[HSE] Zn3HfRh8 (P3m1): average volume per atom = 15.2 Å³ per atom
[BEEF-vdW] CaCrBr6 (R-3): average volume per atom = 30.7 Å³ per atom
[r2SCAN+D3(BJ)] CH3GeNO (Pnma), at 6 GPa: average volume per atom = 9.6 Å³ per atom
[r²SCAN] Pd₇Pb (Fm3̄m, No. 225): average volume per atom = 15.9 Å³ per atom
[PET-OMat-S (machine-learned potential)] SrFeCr₂O₈ (P3̄m1, No. 164), +1% uniaxial deformation along [112̄0]: average volume per atom = 15.3 Å³ per atom
[HSE06+D3] C₈H₆O₄S₂W (P1̄, No. 2), P = 2 GPa: average volume per atom = 11.9 Å³ per atom [measured: C8H6O4S2W (P-1) at ambient pressure: volume 13.60 Å³/atom (100 K, diffraction)]
[MACE-MPA-0 (machine-learned potential)] La₄Ir₃Ge (Pmm2, No. 25), P = 1.5 GPa: average volume per atom = 24.4 Å³ per atom
[r²SCAN] CdI₃ (C2, No. 5), (100) plane strained biaxially by +2.4%: average volume per atom = 47.6 Å³ per atom
[HSE] RhSn4 (P3121), +1% biaxial strain in the (11-20) plane: average volume per atom = 23.3 Å³ per atom
[r2SCAN+D3(BJ)] Nb₂TiN₃ (Immm, No. 71), (100) plane strained biaxially by -3%: average volume per atom = 9.8 Å³ per atom
[r2SCAN+rVV10] L10 MnGa (remark: not the ground state; doubtful: it relaxed to a cell whose proportions differ from the given one's by over 8%): average volume per atom = 14.6 Å³ per atom
[SevenNet-l3i5 (machine-learned potential)] Mo2Cr2C3 (C2/m): average volume per atom = 10.9 Å³ per atom
[EAM (force field)] TiAgAl₃ (P3m1, No. 156): average volume per atom = 19.9 Å³ per atom
[vdW-DF] scheelite strontium tungstate: average volume per atom = 15.8 Å³ per atom
[r²SCAN] L12 PdCu₃ (Pm3̄m, No. 221), -2% uniaxial deformation along [111]: average volume per atom = 12.3 Å³ per atom [measured: unstrained PdCu3 (Pm-3m): volume 12.56 Å³/atom (diffraction)]
[GGA-PBEsol] URh₂Si₂ (Fmmm, No. 69): average volume per atom = 15.7 Å³ per atom [measured: URh2Si2 (I4/mmm): volume 15.94 Å³/atom (diffraction)]
[r²SCAN] Sr2ZnPSb (Cmc21), at 4 GPa: average volume per atom = 26.5 Å³ per atom
[r²SCAN] Yb₂CN₂O₂ (P3̄m1, No. 164): average volume per atom = 13.0 Å³ per atom
[HSE] Ag₂Al₃ (I4/mmm, No. 139): average volume per atom = 17.1 Å³ per atom
[GGA-PBEsol] dimanganese nitride (Mn₂N) (P3̄1m, No. 162), moments aligned ↑↑↓: average volume per atom = 9.2 Å³ per atom
[GGA-PBEsol] Ba₂Pd₆GaAs (R3̄m, No. 166): average volume per atom = 21.3 Å³ per atom
[r²SCAN] Zr₅Ni₄Al (P4/m, No. 83), +1.6% uniaxial deformation along [110]: average volume per atom = 17.1 Å³ per atom
[GAM] RhCu₇ (Fm3̄m, No. 225): average volume per atom = 12.9 Å³ per atom
[SCAN+rVV10] BiGaTeO₆ (P312, No. 149): average volume per atom = 12.7 Å³ per atom
[GGA-PBEsol] Gd₄Fe₃CoSi₄ (I4̄2m, No. 121): average volume per atom = 17.3 Å³ per atom
[PET-OMat-S (machine-learned potential)] Ba₂VO₃H (Immm, No. 71), P = 6 GPa: average volume per atom = 14.8 Å³ per atom
[AM05] TiNiCo2 (P4/mmm): average volume per atom = 11.1 Å³ per atom
[PET-MAD-S 1.6+D3(BJ) (machine-learned potential)] bismuth selenoiodide (BiSeI) (P2₁/m, No. 11): average volume per atom = 35.3 Å³ per atom [measured: BiSeI (Pnma): volume 32.34 Å³/atom (293 K, diffraction)]
[PET-OMat-S (machine-learned potential)] Fe₄Pt₅Ni (P4/mmm, No. 123), P = 1.5 GPa: average volume per atom = 13.7 Å³ per atom
[EAM (force field)] Fe₃Pd₄ (R3, No. 146): average volume per atom = 13.5 Å³ per atom
[MACE-MPA-0 (machine-learned potential)] CoPd₂Cu₃Sn₆ (P3m1, No. 156): average volume per atom = 19.4 Å³ per atom
[PET-OMat-S (machine-learned potential)] Cr₂NbWN₄ (P3m1, No. 156), (0001) plane strained biaxially by +0.8%: average volume per atom = 11.6 Å³ per atom